Computed values

Calculations on TiSb3P [Pm, #6] (uniaxial [010] strain of +3%) with r2SCAN yield an average volume per atom of 24.2 Å3/atom.
Calculations on MgCa2BaSi2O8 [P-3m1, #164] with rigid-ion Morse (force field) yield an average volume per atom of 12.7 Å3/atom. Measurements on MgCa2BaSi2O8 (P-3) find a volume of 12.38 Å³/atom (diffraction).
Calculations on Cd5HgS3TeSe2 [Cm] (-1.6% biaxial strain in the (001) plane) with SevenNet-0 (machine-learned potential) yield an average volume per atom of 28.8 Å3/atom.
Calculations on Hg4CdSe2Te3 [I-4m2, #119] with LDA yield an average volume per atom of 30.5 Å3/atom.